Within GFN1-xTB (tight binding), Pb5CdTe6 (C2/m) (-2% uniaxial strain parallel to [100]) is found to have an energy relative to the unstrained structure of 1.640 meV per atom and an axial stress under uniaxial loading (tensile positive) of -0.848 GPa. Within PBE, HfSnPtSe6 (P3m1) (on the lattice of HfTiPtSe6) is found to have an electronic density of states near the Fermi level (within about 0.2 eV) of 0.128 states/eV per atom. ZrSe2 (P-3m1) (+2% [1-100] uniaxial strain, lateral dimensions fixed) was studied in MACE-MPA-0+D3(BJ) (machine-learned potential), where its lowest optical-branch frequency at the BZ center (negative for an imaginary mode) equals 122.2 cm⁻¹. ordered Si0.5Ge0.5 (R-3m) ((0001) biaxial strain, ε = +1%) was studied in HSE06, where its calculated direct band gap equals 0.951 eV. Within PET-OMat-S (machine-learned potential), MnCoPd3Ni3 (P-4m2) is found to have an elastic constant C44 of 94.99 GPa. Measurements on Al0.6Ga0.4N (alloy, wurtzite, P63mc) find a band gap of 4.72 eV (film, 295 K, optical transmission). Al3Ga2N5 (R-3m) was studied in LDA, where its calculated band gap Eg equals 1.8 eV. Within PBEsol, hexagonal Laves phase TiFe2 is found to have a net spin moment of 0.4 Bohr magnetons per atom. ZnIn2P2I2 (R3m) (at the lattice parameters of ZnIn2P2Br2) was studied in rev-vdW-DF2, where its electronic density of states near the Fermi level (within about 0.4 eV) equals 0.314 states/eV per atom. BaFCl (P4/nmm) ((100) biaxial strain, ε = -0.5%) was studied in PBEsol, where its calculated direct band gap equals 5.220 eV. Measurements on unstrained NiTa2 (I4/mcm) find a volume of 15.69 Å³/atom (diffraction). Within PBE+rVV10L, NiTa2 (Fm-3m) (+1.6% uniaxial strain parallel to [001]) is found to have an average volume per atom of 17 Å³ per atom. KAsO3 (Fd-3m) (at 16 gigapascals) was studied in PBE+D3(BJ), where its calculated direct band gap equals 1.287 eV. AlGe2TaO6 (Fm-3m) (at 4 gigapascals) was studied in PBE, where its average volume per atom equals 11 Å³ per atom. Within PBEsol, La2OSe2 (P2_1/c) is found to have a shortest La nearest-neighbour distance of 2.387 Å and a maximum distance from La to its first-shell neighbors of 2.435 Å. Within PBE, CdZnSSe (P3m1) (under biaxial strain of +2.4% in the (0001) plane, other dimensions fixed) (remark: doubtful) is found to have an energy relative to the unstrained structure of 9.522 meV per atom. Within HSE06@PBE, AlIn2Ga3N6 (Cm) (+1% uniaxial strain parallel to [100]) is found to have a calculated direct band gap of 2.016 eV. NbWAl10 (R-3) was studied in PET-OMAD-S (machine-learned potential), where its lowest optical-branch frequency at the BZ center (negative for an imaginary mode) equals 129.1 cm⁻¹. Within PW91, osbornite (TiN) (-1% uniaxial strain parallel to [001]) is found to have an electronic density of states near the Fermi level (within about 0.2 eV) of 0.426 states/eV per atom, a ⟨vF⟩ of 6.979 10⁵ m/s, an energy relative to the unstrained structure of 1.672 meV per atom and an axial stress under uniaxial loading (tensile positive) of -5.417 GPa. Within PET-MAD-S 1.6 (machine-learned potential), Zn2C (Fm-3m) is found to have an average volume per atom of 11 Å³ per atom. An ultrathin sheet of BiScTe3 was studied in PBEsol (remark: doubtful), where its ionisation energy equals 4.5 eV. Ga4PAsSb2 (Pm) (+2.4% uniaxial strain parallel to [100]) was studied in r2SCAN, where its calculated band gap Eg equals 0.4 eV. Within PBEsol, Cd2AsCl (R3m) (-1.2% biaxial strain in the (0001) plane) is found to have an a-axis lattice constant of 4.363 Å, a unit cell dimension c of 20.70 Å, a density ρ of 4.895 g/cm3, a ⟨dNN⟩ of 2.589 Å, a shortest Cl nearest-neighbour distance of 2.757 Å and a maximum distance from Cl to its first-shell neighbors of 2.973 Å. Within PBE, HfWO4 (Cmmm) (-2% uniaxial strain parallel to [001]) is found to have an electronic density of states near the Fermi level (within about 0.2 eV) of 0.695 states/eV per atom, an energy relative to the unstrained structure of 2.731 meV per atom and an axial stress under uniaxial loading (tensile positive) of -3.900 GPa. Within PBE, Ag3AsSe3 (R3c) (-3% biaxial strain in the (0001) plane, other dimensions held) is found to have a hole effective mass mh* harmonically averaged over directions of 0.445 m_e, an energy relative to the unstrained structure of 7.985 meV per atom and a mean in-plane normal stress in the tension-positive convention of -1.765 GPa. In experiments on GaAlO3 (alloy, R-3c), the band gap is 6.45 eV (film, XPS energy-loss onset). Within HSE06@PBE, β-GaAlO3 is found to have a calculated band gap Eg of 5.2 eV.